Q: What does PBEsol give for ZnSiN2 (zinc silicon nitride) (P3m1) ((0001) in-plane biaxial strain of -0.75%)?
A: The unit-cell edge length a is 3.021 Å, the unit-cell edge length c is 5.228 Å, the volumetric mass density is 4.882 g/cm³, the mean nearest-neighbour (NN) spacing is 1.776 Å, the distance from zinc to the closest atom in its first coordination shell is 1.934 Å and the distance from zinc to the furthest atom in its first coordination sphere is 2.079 Å.

Task: estimate the PBEsol result for Ta3NbO10 (Amm2) (at 1.5 GPa).
Answer: unit-cell edge length a 7.101 Å, unit-cell edge length b 7.093 Å, unit-cell edge length c 9.398 Å, volumetric mass density 5.582 g/cm³, mean nearest-neighbour (NN) spacing 1.861 Å and distance from niobium to the closest atom in its first coordination shell 1.851 Å

Q: What does rev-vdW-DF2 give for Ge4SSe2Te (Pm) ((001) in-plane biaxial strain of +1%)?
A: The unit-cell edge length a is 4.495 Å, the unit-cell edge length b is 3.958 Å, the unit-cell edge length c is 11.02 Å, the volumetric mass density is 5.152 g/cm³, the mean nearest-neighbour (NN) spacing is 2.561 Å and the distance from germanium to the closest atom in its first coordination shell is 2.410 Å.

Task: estimate the PBEsol result for beta-cupric pyrophosphate (remark: not the ground state).
Answer: unit-cell edge length a 6.970 Å, unit-cell edge length b 8.126 Å, unit-cell edge length c 4.587 Å, volumetric mass density 4.104 g/cm³, mean nearest-neighbour (NN) spacing 1.603 Å and conventional-cell β 110.4 deg
As measured, Cu2P2O7 (C2/c) has a density of 4.15 g/cm³.

Q: What does PBE give for H2PbAlO2F3 (P-1) ((001) in-plane biaxial strain of +1.2%)?
A: The unit-cell edge length a is 5.108 Å, the unit-cell edge length b is 6.551 Å, the unit-cell edge length c is 6.892 Å, the volumetric mass density is 5.112 g/cm³, the mean nearest-neighbour (NN) spacing is 1.502 Å and the distance from oxygen to the closest atom in its first coordination shell is 0.981 Å.
Experiment gives H2PbAlO2F3 (P-1) a = 6.27, b = 6.821, c = 5.057 Å (X-ray diffraction, on the paper's own axes). Experiment gives unstrained H2PbAlO2F3 (artroeite, P-1) a density of 5.36 g/cm³ (single crystal, specific gravity).

Q: What does PBE give for Mg3Zn2O5 (I4/mmm) (at 20 GPa)?
A: The unit-cell edge length a is 2.928 Å, the unit-cell edge length c is 20.71 Å, the volumetric mass density is 5.306 g/cm³, the mean nearest-neighbour (NN) spacing is 2.052 Å, the distance from zinc to the closest atom in its first coordination shell is 2.070 Å and the distance from zinc to the furthest atom in its first coordination sphere is 2.110 Å.

Task: estimate the PBEsol result for Ni2CuZn3 (P4/mmm) (+1% biaxial strain in the (110) plane).
Answer: unit-cell edge length a 2.671 Å, unit-cell edge length c 10.01 Å, volumetric mass density 8.774 g/cm³, mean nearest-neighbour (NN) spacing 2.489 Å, distance from copper to the closest atom in its first coordination shell 2.566 Å and distance from copper to the furthest atom in its first coordination sphere 2.671 Å

Task: estimate the LDA result for MnBi (manganese bismuthide) (P63/mmc) ((11-20) in-plane biaxial strain of -1.5%).
Answer: unit-cell edge length a 4.100 Å, unit-cell edge length c 5.420 Å, volumetric mass density 10.96 g/cm³, mean nearest-neighbour (NN) spacing 2.721 Å, distance from manganese to the closest atom in its first coordination shell 2.710 Å and distance from manganese to the furthest atom in its first coordination sphere 2.747 Å
In experiments on unstrained MnBi (NiAs type, P63/mmc), a = 4.26, c = 6.08 Å. In experiments on unstrained MnBi (hexagonal, P63/mmc), the density is 8.8 g/cm³.

Task: estimate the PBEsol result for VTi2ZrSi4 (Pmmm).
Answer: unit-cell edge length a 3.582 Å, unit-cell edge length b 4.297 Å, unit-cell edge length c 7.577 Å, volumetric mass density 4.987 g/cm³, mean nearest-neighbour (NN) spacing 2.570 Å and distance from titanium to the closest atom in its first coordination shell 2.525 Å

Task: estimate the PBE result for In8N7As (Cm) ((100) in-plane biaxial strain of +1%).
Answer: unit-cell edge length a 24.70 Å, unit-cell edge length b 3.665 Å, unit-cell edge length c 6.467 Å, volumetric mass density 6.412 g/cm³, mean nearest-neighbour (NN) spacing 2.219 Å and distance from arsenic to the closest atom in its first coordination shell 2.534 Å

Task: estimate the PBE+U result for Tl3Eu7C2 (Cmmm).
Answer: unit-cell edge length a 5.354 Å, unit-cell edge length b 26.54 Å and unit-cell edge length c 5.114 Å

Task: estimate the PBE+U result for V2NiK4O6 (C2/m).
Answer: unit-cell edge length a 9.301 Å, unit-cell edge length b 6.409 Å, unit-cell edge length c 8.212 Å and conventional-cell β 90.20 deg

Q: What does PBE give for MoTaTi2Si4 (Pmm2) ((001) in-plane biaxial strain of +1.5%)?
A: The unit-cell edge length a is 3.077 Å, the unit-cell edge length b is 8.256 Å, the unit-cell edge length c is 4.832 Å, the volumetric mass density is 6.560 g/cm³, the mean nearest-neighbour (NN) spacing is 2.646 Å and the distance from tantalum to the closest atom in its first coordination shell is 2.693 Å.

Task: estimate the PBE result for Ni6IrNd4Si6 (Im-3m).
Answer: unit-cell edge length a 8.228 Å

Task: estimate the PBEsol result for cotunnite (PbCl2) (Pnma).
Answer: unit-cell edge length a 7.531 Å, unit-cell edge length b 4.477 Å, unit-cell edge length c 9.053 Å, volumetric mass density 6.052 g/cm³ and mean nearest-neighbour (NN) spacing 2.844 Å
When it is measured, a = 7.608, b = 4.525, c = 9.03 Å (on the paper's own axes) and the density is 5.85 g/cm³ (293 K).

Task: estimate the PBE result for Ga2NAs (P3m1).
Answer: unit-cell edge length a 3.646 Å, unit-cell edge length c 12.07 Å, volumetric mass density 5.459 g/cm³, mean nearest-neighbour (NN) spacing 2.139 Å, distance from gallium to the closest atom in its first coordination shell 1.964 Å and distance from gallium to the furthest atom in its first coordination sphere 2.446 Å